Computed values

Formula  Space group  Case  Functional  Remark  Result  measured
Au7Ge  Fm-3m  -  r²SCAN  -  bulk modulus 140 GPa  -
Pb2Li2Se3  C2/m  in the Li2Sn2Se3 lattice  GGA-PBEsol  -  bulk modulus 31 GPa  -
ZnRu4Hf3  R-3m  -  DFT-LDA  doubtful: it includes the strain energy of another functional's geometry  formation energy -0.6 eV/atom  -
CuCo2Zr3  P4/mmm  -  optB88-vdW  -  density of states within about 0.2 eV of the Fermi level 1.019 states/eV per atom  -
Pb3MgS2SeTe  I4mm  -0.8% [110] uniaxial strain  GGA-PBEsol  -  onset of strong absorption (10 per μm) 1.403 eV; reflectance at 589 nm 49.02 %; refractive index at 589 nm 4.783; extinction coefficient at 589 nm 2.022; refractive index at 193 nm 1.240; extinction coefficient at 193 nm 1.965  -
Cr2Mg2O7  C2/m  all spins aligned parallel  DFT-LDA  -  largest spin moment on one atom 0.899 μB  -
SnMn3  P6_3/mmc  -  GGA-PBEsol  -  lattice constant a 5.366 Å; lattice constant c 4.248 Å; density 8.887 g/cm³; mean distance to the nearest neighbour 2.495 Å; shortest distance from Mn to its first shell of neighbours 2.430 Å; longest distance from Mn to its first shell of neighbours 2.936 Å  -
Zn2CdMgO4  Pmm2  -  MACE-MPA-0 (machine-learned potential)  -  lowest optical phonon at the zone centre (negative if imaginary) 72.90 cm⁻¹  -
Ag2Cu4Pd3Sn3  P3m1  -  r²SCAN  doubtful: it includes the strain energy of another functional's geometry  formation energy -0.1 eV/atom  -
AlGaPd2Sr  I-4m2  -  rSCAN  -  formation energy -0.7 eV/atom  -
Ag3Cu2Pd2  Cm  (010)-plane biaxial strain: +1%  r²SCAN  -  lattice constant a 8.983 Å; lattice constant b 3.768 Å; lattice constant c 6.288 Å; density 10.46 g/cm³; mean distance to the nearest neighbour 2.711 Å; shortest distance from Cu to its first shell of neighbours 2.668 Å  -
NaClF6  R-3  -  r²SCAN  -  volume 12 Å³/atom  -
Mo3V2Ta  I4/mmm  -  HSE  -  density of states within about 0.4 eV of the Fermi level 0.646 states/eV per atom  -
LuGeSi  Cmcm  -  GGA-PBEsol  -  density 8.225 g/cm³; mean distance to the nearest neighbour 2.647 Å; lattice constant a 3.918 Å; lattice constant b 15.15 Å; lattice constant c 3.752 Å; mean distance from the Lu site to its 10 nearest neighbours 2.915 Å  -
antiperovskite InSc3N  Pm-3m  (111)-plane biaxial strain: +1.2%  GGA-PBEsol  -  volume 18 Å³/atom  unstrained InSc3N (Pm-3m): volume = 17.60 Å³/atom (diffraction)
ZnCu2GeSe3Te  Cm  in the Cu2ZnSnSe3Te lattice  r²SCAN  -  density of states within about 0.2 eV of the Fermi level 0.062 states/eV per atom  -
CrVZrN3  P3m1  +0.75% biaxial strain in the (0001) plane  DFT-LDA  -  energy relative to the unstrained cell 1.626 meV/atom; mean in-plane stress, positive in tension 3.544 GPa  -
Zn4SeSTe2  Ama2  -  HSE  -  density 5.204 g/cm³; mean distance to the nearest neighbour 2.449 Å; lattice constant a 8.284 Å; lattice constant b 8.279 Å; lattice constant c 11.68 Å  -
AgHg2GaTe4  I-42m  -1.5% biaxial strain in the (001) plane  mBEEF  -  computed band gap 0.0 eV  -
CoYGe  P6_3/mmc  -  DFT-LDA  -  density of states within about 0.2 eV of the Fermi level 0.874 states/eV per atom  -
Sc2C  P-3m1  (0001)-plane biaxial strain: -1.5%  CHGNet 0.3.0 (machine-learned potential)  -  energy relative to the unstrained cell 4.031 meV/atom; mean in-plane stress, positive in tension -2.381 GPa  -
IrW2Ta2  I4/mmm  -  PET-OMat-S (machine-learned potential)  -  lowest optical phonon at the zone centre (negative if imaginary) 92.95 cm⁻¹  -
SnHgLi2S2Te2  C2  shear strain of +3.6% between the [010] and [001] directions  HSE  -  computed smallest direct gap 1.878 eV; energy relative to the unstrained cell 2.324 meV/atom; shear stress 0.743 GPa  -
NaNbWO6  P-421m  -0.5% biaxial strain in the (001) plane  evGW0@r2SCAN  -  computed band gap 4.2 eV  -